According to DFT-LDA, tetragonal LuNi2Si2 (space group I4/mmm, No. 139) (-1% equibiaxial strain in (001)) has a DOS within ~0.2 eV of E_F of 0.630 states/eV per atom. According to DFT (PBEsol), rhombohedral TiNbCSi (space group R3m, No. 160) (remark: doubtful: it includes the strain energy of another functional's geometry) has a formation energy of -0.6 eV/atom. According to MS2, cubic indium(III) nitride has a total energy per atom referenced to the wurtzite (B4) structure of 12.23 meV/atom. At the DFT (PBEsol) level, NaLiAsPN4 (space group I-4) shows a lowest optical phonon frequency at Γ (imaginary shown as negative) of 168.3 cm^-1. At the DFT-LDA level, triclinic YSc2AlN4 (space group P1, No. 1) shows a volume per atom of 11 Å^3/atom. According to r2SCAN+D3(BJ)-ATM, monoclinic TaIrO4 (space group P21/c, No. 14) has a volume per atom of 10 Å^3/atom. At the DFT (PBEsol) level, trigonal Hf3W3Zr2C4 (space group P3m1, No. 156) (+2.4% equibiaxial strain in (0001)) shows a strain component in the direction normal to (0001) of -1.539 %. As measured, ZrC (Fm-3m) has a volume of 12.98 Å³/atom (298 K, diffraction). At the DFT (PBE) level, rock-salt zirconium monocarbide (space group Fm-3m, No. 225) shows a volume per atom of 13 Å^3/atom. According to HSE06@PBE, rhombohedral Sb2STe2 (space group R3m, No. 160) (+1% equibiaxial strain in (0001)) has a calculated smallest direct gap of 0.556 eV. At the DFT (PBE) level, orthorhombic ordered Mg0.25Zn0.75O (space group Pmm2, No. 25) shows a lowest optical phonon frequency at Γ (imaginary shown as negative) of 94.91 cm^-1. According to DFT (PBE), hexagonal LiAlC (space group P63/mmc, No. 194) has a formation energy of 0.0 eV/atom. When FeBO3 (R-3c) is measured, the volume is 8.95 Å³/atom (diffraction). At the DFT (PBE) level, calcite-type ferric borate (remark: not the ground state) shows a volume per atom of 9 Å^3/atom. At the DFT (PBE) level, tetragonal Ru2CoCuAl2 (space group P4/mmm, No. 123) shows a mass density of 8.195 g/cm³, a nearest-neighbor distance averaged over all atoms of 2.538 Å, a unit-cell edge length a of 2.931 Å, a lattice parameter c of 8.932 Å and an average nearest-neighbor distance at the 8-coordinate Co site of 2.504 Å. According to DFT (PBEsol), tetragonal CoCuAl2 (space group P4/mmm, No. 123) has an elastic-constant Debye temperature T_D of 519.4 K. According to r2SCAN meta-GGA, alpha-Zr (space group P63/mmc) (-1.2% biaxial strain in the (0001) plane) has a DOS within ~0.2 eV of E_F of 0.858 states/eV per atom, a Fermi velocity averaged over the Fermi surface of 3.718 10⁵ m/s, a strain energy of 3.929 meV/atom and an average of the two in-plane principal stresses (tension taken as positive) of -2.077 GPa. At the MACE-MPA-0 (machine-learned potential) level, a sheet of HfSe2 (+4% biaxial strain in its plane) shows a strain energy of 29.39 meV/atom and an average in-plane stress (tensile positive) of 2.626 N/m. According to DFT (PBEsol), monoclinic Mg4SSeTe2 (space group Pm, No. 6) has a volume per atom of 28 Å^3/atom. At the DFT (PBE) level, Pb2SSe (space group P21/m) (+1.2% uniaxial strain along [001]) (remark: doubtful) shows a m_e* of 0.15 m_e. According to MACE-MPA-0 (machine-learned potential), cubic KSrNbTaO6 (space group F-43m, No. 216) has a longitudinal sound speed in the polycrystalline material of 6.828 km s⁻¹, a transverse wave speed c_T in a polycrystalline solid of 3.815 km s⁻¹ and an elastic-constant Debye temperature T_D of 532.8 K. At the DFT (PBEsol) level, cubic Sr2InNbO6 (space group Fm-3m, No. 225) (with the lattice vectors of Sr2InVO6) shows a nearest-neighbor distance averaged over all atoms of 2.115 Å and an average nearest-neighbor distance at the 6-coordinate Nb site of 1.925 Å. According to r2SCAN meta-GGA, orthorhombic ZrFe6Si6 (space group Cmmm, No. 65) (uniaxial strain ∥ [1-100]: +2.25%, transverse dimensions constant) has a net magnetic moment μ of 0.0 Bohr magnetons per atom. According to r2SCAN meta-GGA, rhombohedral LuGa2AlO6 (space group R3, No. 146) has an elastic-constant Debye temperature T_D of 548.3 K. According to DFT-LDA, tetragonal TlGaBi2 (space group P4/mmm, No. 123) (+1% equibiaxial strain in (001)) has a calculated bandgap energy of 0.0 eV. At the PBE+D3(BJ) level, trigonal Hf2ZrSe6 (space group P-31m, No. 162) (pressurized to 1.5 GPa) shows a unit-cell edge length a of 6.392 Å, a lattice parameter c of 5.935 Å, a mass density of 7.291 g/cm³, a nearest-neighbor distance averaged over all atoms of 2.657 Å, a minimum distance from Zr to its nearest neighbors of 2.674 Å and a longest Zr–neighbour distance in the first coordination sphere of 2.674 Å.